WC run on ZrNbTi2Si4 in Pmm2, at 10 GPa finished: DOS near EF (about ±0.2 eV) = 0.516 states/eV per atom
LDA run on PbReS2Se2 in P3m1, at 6 GPa finished: DOS near EF (about ±0.2 eV) = 0.888 states/eV per atom
SevenNet-0 (machine-learned potential) run on Sn2LaTaO6 in C2/m finished: cell volume per atom = 16 Å3/atom
GLLB-SC run on BeZnSeTe in P3m1, -3% biaxial strain in the (0001) plane finished: effective mass of electrons = 0.52 m₀
PBE+D3(BJ) run on tetragonal SnO, +0.5% biaxial strain in the (001) plane finished: lowest zone-center optical phonon frequency (negative if imaginary) = 110.2 cm⁻¹
PBE run on FeCoPd2 in Fm-3m finished: DOS near EF (about ±0.2 eV) = 1.470 states/eV per atom, mean magnitude of the group velocity on the Fermi surface = 2.236 10⁵ m/s, DOS spin polarization near EF = -86.57 %, highest spin moment of any atom = 3.025 μ_B
GFN1-xTB (tight binding) run on SiC in Ama2 finished: cell volume per atom = 12 Å3/atom [expt.: SiC (R3m): volume 10.34 Å³/atom (diffraction)]
MACE-MPA-0+D3(BJ) (machine-learned potential) run on SnGeF8 in C2/m, +2% uniaxial strain along [010] finished: cell volume per atom = 14 Å3/atom
rev-vdW-DF2 run on Al4C2Ge in R3m finished: DOS near EF (about ±0.2 eV) = 0.274 states/eV per atom
MS2 run on NbWS4 in P-6m2, +3.38% shear strain between [1-100] and [11-20] finished: DOS near EF (about ±0.2 eV) = 0.417 states/eV per atom
PBEsol run on L10 CoPt in P4/mmm finished: polycrystalline longitudinal sound velocity = 5.075 km s⁻¹, shear sound speed (polycrystalline) = 2.776 km s⁻¹, θD^el = 392.7 K
r2SCAN run on stannite Cu2HgGeS4, +0.75% biaxial strain in the (001) plane (remark: without LO-TO splitting) finished: highest-frequency Γ mode without LO–TO splitting = 369 cm⁻¹
PBE run on VRe7GeSi13 in Cm finished: highest spin moment of any atom = 0.360 μ_B
HSE06@PBE run on alpha-quartz GeO2 in P3221, at 4.5 GPa finished: theoretical minimum direct energy gap = 5.428 eV [expt.: GeO2 (hexagonal, quartz type, P3121) at ambient pressure: band gap 6.6 eV]
SevenNet-l3i5 (machine-learned potential) run on Ga2Al2GeO8 in Cm finished: isotropic shear modulus μ (Hill approximation) = 80.13 GPa, Hill-averaged Young's modulus = 205.6 GPa, ν_VRH = 0.282, polycrystalline longitudinal sound velocity = 7.517 km s⁻¹, shear sound speed (polycrystalline) = 4.139 km s⁻¹, θD^el = 622.1 K
RPBE run on AuIn2 in I4/mmm (remark: doubtful: it includes the strain energy of another functional's geometry) finished: E_f = -0.1 eV/atom [expt.: AuIn2 (Fm-3m): formation enthalpy -18 kcal/mol (298.15 K)]
PBEsol run on Cs2CuF4 in I4/mmm, at 2 GPa finished: cell volume per atom = 17 Å3/atom
r2SCAN run on La2ZnTiO6 in Fm-3m finished: effective mass of electrons = 0.62 m₀
LDA run on Ta2Si2CGe3 in Cmm2 finished: DOS near EF (about ±0.4 eV) = 0.457 states/eV per atom
PBE+rVV10L run on W2MoS6, sheet, +1.2% uniaxial strain along a shortest lattice vector finished: theoretical E_gap = 1.8 eV
PBEsol run on SnSi2CGe2 in P3m1, +2% biaxial strain in the (0001) plane finished: strain-induced change in total energy = 9.886 meV atom⁻¹, mean in-plane stress (negative in compression) = 3.947 GPa
PBEsol run on InSb finished: K0 = 43 GPa [expt.: bulk modulus 47.4 GPa (zincblende)]
PBEsol run on MgZn3O4 in P3m1 finished: theoretical E_gap = 1.1 eV [expt.: Mg0.25Zn0.75O (alloy, wurtzite, P63mc): band gap 3.8 eV (film, 300 K, optical absorption)]
MS2 run on NaLaRu2O6 in P4/mmm (remark: doubtful: it includes the strain energy of another functional's geometry) finished: E_f = -1.7 eV/atom
PBEsol run on MnFePd3Ni3 in P-4m2, +0.5% uniaxial strain along [110] finished: net magnetization = 1.2 Bohr magnetons per atom
HSE06@PBE run on elpasolite Cs2LiLaCl6 (remark: doubtful) finished: theoretical minimum direct energy gap = 8.278 eV
PBE run on NaSbO3 in P4/mbm finished: E_f = -1.5 eV/atom
PBE run on Co3Pd5Ni2 in P3m1, at 7.5 GPa finished: DOS near EF (about ±0.2 eV) = 1.303 states/eV per atom, DOS spin polarization near EF = -67.00 %, highest spin moment of any atom = 1.985 μ_B
r2SCAN run on TiVO4 in P21/c, +1.5% biaxial strain in the (001) plane, other dimensions held finished: theoretical E_gap = 0.0 eV
optB86b-vdW run on LiCrO2 in C2/m finished: theoretical E_gap = 1.3 eV
LDA run on Ba2ScTaO6 in P4/mmm (remark: doubtful) finished: lattice parameter c = 8.197 angstrom
AM05 run on γ-Ni2SiO4, -1.2% biaxial strain in the (111) plane finished: highest spin moment of any atom = 1.552 μ_B [expt.: unstrained Ni2SiO4 (Pnma): ordered moment 2.03 μB (for Ni, 2 K, neutron powder diffraction)]